PET-OMat-S (machine-learned potential) predicts that monoclinic ordered GaP0.6As0.4 (Cm) has an average volume per atom of 22.0 A^3/atom.
PW91 predicts that orthorhombic In3GaAs3Bi (Amm2) has an average volume per atom of 31.0 A^3/atom.
PET-OMAD-S+D3(BJ) (machine-learned potential) gives CuAu-I Al0.5Ga0.5As ([100] axis strained uniaxially by +0.5%) an average volume per atom of 22.2 A^3/atom.
When unstrained YRh (Pm-3m) is measured, the volume is 19.77 Å³/atom (diffraction). revPBE predicts that B2 YRh (Pm-3m) (-1.5% uniaxial strain along [001]) has an average volume per atom of 20.5 A^3/atom.
SevenNet-l3i5 (machine-learned potential) gives tetragonal CaPbHf2O6 (P4/mmm) an average volume per atom of 14.1 A^3/atom.
rigid-ion Morse (force field) predicts that monoclinic Mg2Zn5O7 (Cm) has an average volume per atom of 11.8 A^3/atom.
PBE gives monoclinic CdMg2O3 (Cm) an average volume per atom of 13.7 A^3/atom.
PBE gives hexagonal ordered Ti2Ge0.5Si0.5 (P-6m2) (under 6 GPa) an average volume per atom of 14.8 A^3/atom.
In the lab, unstrained HfSiSe (P4/nmm) shows a volume of 18.27 Å³/atom (diffraction). PET-OMat-S (machine-learned potential) predicts that tetragonal HfSiSe (P4/nmm) (+1% biaxial strain parallel to (001)) has an average volume per atom of 18.4 A^3/atom.
MACE-MPA-0 (machine-learned potential) gives orthorhombic FeNiB2 (Amm2) (-1.5% biaxial strain parallel to (001)) an average volume per atom of 7.7 A^3/atom.
PBE predicts that monoclinic Cd6HgSeTe6 (Cm) has an average volume per atom of 35.3 A^3/atom.
PBE+U gives hexagonal Ba3WV2O9 (P6_3/mmc) an average volume per atom of 14.0 A^3/atom.